DFT results

Q: What does LAK give for CsTiSe$_{2}$ in C2/c, monoclinic (remark: doubtful: it includes the strain energy of another functional's geometry)?
A: The energy of formation is -1.45 eV/atom.

Task: estimate the HSE06 hybrid DFT result for Mg$_{2}$CdZnS$_{4}$ in P3m1, trigonal (ordered, space group P3m1, 30% unlike pairs).
Answer: energy of formation -1.18 eV/atom

Q: What does r2SCAN-L give for Be6CdHgSe8 in F-43m (remark: doubtful: it includes the strain energy of another functional's geometry)?
A: The energy of formation is -0.68 eV/atom.

Task: estimate the DFT (PBEsol) result for NbMoCo6 in P-6m2.
Answer: energy of formation -0.17 eV/atom

Task: estimate the PET-MAD-S 1.6 (machine-learned potential) result for Sr$_{2}$Au$_{6}$Sn in Fm$\bar{3}$m, cubic.
Answer: energy of formation -0.56 eV/atom

Task: estimate the DFT (PBEsol) result for Ta$_{7}$NbC$_{4}$ in Pm, monoclinic.
Answer: energy of formation -0.65 eV/atom

Q: What does mBEEF give for Ir5Co7 in P3m1 (remark: not the ground state; doubtful: it includes the strain energy of another functional's geometry)?
A: The energy of formation is 0.02 eV/atom.

Q: What does r2SCAN meta-GGA give for Sn$_{5}$Se$_{3}$Te$_{2}$ in R$\bar{3}$m, rhombohedral?
A: The energy of formation is -0.34 eV/atom.

Task: estimate the PET-OMat-S (machine-learned potential) result for Ga3PBiSb in P3m1.
Answer: energy of formation -0.08 eV/atom

Q: What does r2SCAN+rVV10 give for IrSi$_{4}$O$_{10}$ in P4/ncc, tetragonal?
A: The energy of formation is -2.44 eV/atom.

Q: What does optB88-vdW give for NbMo$_{2}$PtTe$_{8}$ in P2/m, monoclinic?
A: The energy of formation is -0.10 eV/atom.

Q: What does DFT (PBEsol) give for La$_{5}$Bi$_{3}$ in P6$_{3}$/mcm, hexagonal?
A: The energy of formation is -0.86 eV/atom.

Q: What does DFT (PBEsol) give for Au$_{2}$In$_{2}$Te$_{3}$S in C2, monoclinic?
A: The energy of formation is -0.19 eV/atom.

Q: What does r2SCAN meta-GGA give for Ti$_{5}$Mo in Amm2, orthorhombic?
A: The energy of formation is 0.03 eV/atom.

Task: estimate the MACE-MPA-0 (machine-learned potential) result for CaNi$_{2}$AlIn in I$\bar{4}$m2, tetragonal.
Answer: energy of formation -0.27 eV/atom

Task: estimate the PET-OMAD-S (machine-learned potential) result for IrGe in P63/mmc.
Answer: energy of formation -0.28 eV/atom
Measurements on IrGe (Pnma) find a formation enthalpy of -66.21 kJ/mol (direct synthesis calorimetry).

Task: estimate the DFT (PBEsol) result for VFeCoGa in P4$_{2}$22, tetragonal.
Answer: energy of formation -0.35 eV/atom

Task: estimate the r2SCAN+rVV10 result for TiSnTe$_{4}$ in Cmc2$_{1}$, orthorhombic.
Answer: energy of formation -0.46 eV/atom

Q: What does MS-B86bl give for Fe$_{2}$Ni$_{12}$GaSn in I4/mmm, tetragonal (remark: doubtful: it includes the strain energy of another functional's geometry)?
A: The energy of formation is -0.18 eV/atom.

Q: What does DFT-LDA give for In$_{3}$Al$_{3}$As$_{5}$Sb in P3m1, trigonal (remark: doubtful: it includes the strain energy of another functional's geometry)?
A: The energy of formation is -0.26 eV/atom.

Task: estimate the SevenNet-l3i5+D3(BJ) (machine-learned potential) result for Au2Bi2O2SSe in P4mm.
Answer: energy of formation -0.54 eV/atom

Q: What does RPA@PBEsol give for MnIrCoSn in F$\bar{4}$3m, cubic (remark: doubtful: it includes the strain energy of another functional's geometry)?
A: The energy of formation is -0.27 eV/atom.

Q: What does MACE-MPA-0 (machine-learned potential) give for Sr$_{2}$MgHg$_{3}$ in Cm, monoclinic?
A: The energy of formation is -0.43 eV/atom.

Task: estimate the HSE06 hybrid DFT result for TaNb$_{4}$VC$_{3}$ in Cm, monoclinic (remark: doubtful: it includes the strain energy of another functional's geometry).
Answer: energy of formation -0.65 eV/atom